Computed values

compound	symmetry	system	functional	remark	volume [Å³ per atom]	experiment
GaIn2As2Sb	I-4m2, tetragonal	-	PET-OMat-S (machine-learned potential)	-	29.8	-
hcp silver	-	uniaxial [1-100] strain of +2%	EAM (force field)	-	17.2	unstrained Ag (P63/mmc): volume = 17.81 Å³/atom (diffraction)
wurtzite boron phosphide	P63mc, hexagonal	under biaxial strain of -1% in the (0001) plane	GFN1-xTB (tight binding)	-	11.8	unstrained BP (F-43m): volume = 11.68 Å³/atom (diffraction)
α-titanium	P63/mmc, hexagonal	under biaxial strain of -1.6% in the (0001) plane	PET-MAD-S 1.6 (machine-learned potential)	-	17.1	unstrained Ti (P63/mmc): volume = 17.66 Å³/atom (diffraction)
Ta-Nb-Mo compound TaNbMo	P3m1, trigonal	-	r²SCAN	-	17.1	-
Co-Ru-Al compound CoRu3Al4	Im-3m, cubic	-	PET-OMAD-S (machine-learned potential)	-	12.7	-
boron nitride	Fmm2, orthorhombic	under biaxial strain of +1% in the (010) plane	LDA	-	9.0	unstrained BN (F-43m): volume = 5.91 Å³/atom (diffraction)
Pt	Fm-3m	-	LDA	-	14.7	volume = 15.09 Å³/atom (diffraction)
cubic barium chloride	-	at 2 gigapascals	PET-MAD-S 1.6 (machine-learned potential)	-	31.2	BaCl2 (Fm-3m) at ambient pressure: volume = 32.95 Å³/atom (diffraction)
TaNbGe	P3m1	-	LDA	-	17.4	-
hexagonal sodium phosphide	-	under biaxial strain of +2% in the (0001) plane	GGA-PBEsol	-	23.7	unstrained Na3P (P63/mmc): volume = 23.32 Å³/atom (165 K, diffraction)
sodium mercury oxide (Na2HgO2)	I4/mmm, tetragonal	-	GGA-PBEsol	-	15.4	volume = 15.49 Å³/atom (diffraction)
PtPb	P63/mmc	-	PET-OMAD-S (machine-learned potential)	-	22.0	volume = 21.49 Å³/atom (diffraction)
zirconium carbide (ZrC2)	P6/mmm, hexagonal	-	GGA-PBEsol	-	9.4	-
beta′-CuZn	-	-	GGA-PBE	-	13.1	volume = 12.77 Å³/atom (diffraction)
antifluorite lithium telluride	-	-	PBE+D3	doubtful	17.0	volume = 22.93 Å³/atom (diffraction)
D022 tantalum trialuminide	I4/mmm, tetragonal	-	MACE-MPA-0 (machine-learned potential)	-	15.3	volume = 15.75 Å³/atom (293 K, diffraction)
CsCl-type CaPd	Pm-3m	-	GGA-PBEsol	-	20.8	-
InGa2AlAs4	P-4m2	-	GGA-PBEsol	-	24.1	-
rock-salt barium telluride	-	uniaxial [001] strain of -0.75%	PET-MAD-S 1.6 (machine-learned potential)	-	43.4	unstrained BaTe (Fm-3m): volume = 42.62 Å³/atom (diffraction)
zinc silicon nitride	R-3m, rhombohedral	under biaxial strain of -0.8% in the (0001) plane	PET-OMAD-S (machine-learned potential)	-	8.4	-
half-Heusler ScNiSb	-	-	PET-OMat-S+D3(BJ) (machine-learned potential)	-	18.2	-
hcp La	P63/mmc	at 2 GPa	GGA-PBEsol	-	32.0	La (Fm-3m) at ambient pressure: volume = 37.30 Å³/atom (diffraction)
Pd-Au-Cu-Sn compound Pd2AuCuSn	P3m1, trigonal	-	r²SCAN	-	17.9	-